Calculated properties

manganese nickel phosphide MnNiP (space group P-62m) by r2SCAN+rVV10 => net magnetic moment μ 0.00 Bohr magnetons per atom
Ba(SCN)2 (space group C2/c) by r2SCAN => calculated electronic band gap 4.36 eV
lithium bromide (space group R-3m) by r2SCAN+D4 => net magnetic moment μ 0.00 Bohr magnetons per atom
calcium nickel manganese oxide CaNiMn2O5 (space group Pbcm) by r2SCAN+U => maximum atomic magnetic moment μ_max 3.33 μ_B, spontaneous magnetization 0.00 T, min(E_non-FM) − EFM -16 meV per magnetic atom
hexasodium disilicate (space group P1) by r2SCAN => volume per atom 12.7 Å3/atom
lithium magnesium iron fluoride LiMgFeF6 (space group Pc) by r2SCAN+U => calculated lowest direct bandgap 3.85 eV
holmium aluminum sulfide HoAlS3 (space group R32) by r2SCAN+rVV10 => ΔHf -1.72 eV atom⁻¹
TaMoB4 (space group P6/mmm) by r2SCAN => ΔHf -0.48 eV atom⁻¹
aluminum orthophosphate (space group Cc) by PBE => volume per atom 16.2 Å3/atom [measured: AlPO4 (P3121): volume = 12.86 Å³/atom (diffraction)]
GaTcI4Cl3 (space group P21/m) by r2SCAN+rVV10 => maximum atomic magnetic moment μ_max 1.95 μ_B, spontaneous magnetization 0.00 T, min(E_non-FM) − EFM -98 meV per magnetic atom
Ce-Ga compound CeGa2 (space group P6/mmm) by r2SCAN => maximum atomic magnetic moment μ_max 0.94 μ_B, spontaneous magnetization 0.18 T, absolute value of the spin polarization at EF 64 %, min(E_non-FM) − EFM 5 meV per magnetic atom [measured: saturation moment per atom = 0.4667 μB]
Lu-Pd-Cd compound LuPdCd (space group P-62m) by r2SCAN => ΔHf -0.69 eV atom⁻¹
silver metaantimonate (space group Im-3) by r2SCAN => ΔHf -1.05 eV atom⁻¹
ordered Cs0.5Li0.5F (space group I-42d) by r2SCAN+rVV10 => density ρ 4.37 g/cc, formation energy with respect to competing phases 53 meV atom⁻¹, atomisation energy per atom 4.05 eV atom⁻¹
sodium gadolinium tetrafluoride (space group P3) by r2SCAN+rVV10 => density ρ 5.77 g/cc, formation energy with respect to competing phases -30 meV atom⁻¹, atomisation energy per atom 5.50 eV atom⁻¹
LaSnSbP (space group P4/nmm) by PBE => net magnetic moment μ 0.00 Bohr magnetons per atom
cerium(III) vanadium(III) oxide (space group Pnma) by PBE => maximum atomic magnetic moment μ_max 1.58 μ_B, spontaneous magnetization 0.58 T, absolute value of the spin polarization at EF 99 %, min(E_non-FM) − EFM 0.0 meV per magnetic atom
lanthanum ruthenium bromide La2Ru2Br (space group P-6m2), species: Br by r2SCAN+rVV10 => energy required to release solid Br 3.16 eV per Br atom, mass of bromine liberated in step 1 relative to initial sample mass 14.3 %
Th-Pd-Sn compound Th2Pd2Sn (space group P4/mbm) by r2SCAN => density ρ 11.02 g/cc, formation energy with respect to competing phases -17 meV atom⁻¹, atomisation energy per atom 5.56 eV atom⁻¹, N(EF) 0.46 per eV per atom
potassium palladium platinum oxide K2PdPt3O6 (space group R-3m) by r2SCAN+rVV10 => volume per atom 16.8 Å3/atom
Ni2CoTeO6 (space group R3) by r2SCAN => net magnetic moment μ 0.30 Bohr magnetons per atom
uranium osmium boride UOs3B2 (space group P6/mmm) by PBE => volume per atom 13.3 Å3/atom [measured: volume = 13.10 Å³/atom (diffraction)]
Ca2SbSI5 (space group C2/m) by r2SCAN+rVV10 => ΔHf -1.33 eV atom⁻¹
L12 NbZn3 (space group Pm-3m) by r2SCAN => density ρ 8.08 g/cc, formation energy with respect to competing phases -25 meV atom⁻¹, atomisation energy per atom 2.91 eV atom⁻¹, N(EF) 0.32 per eV per atom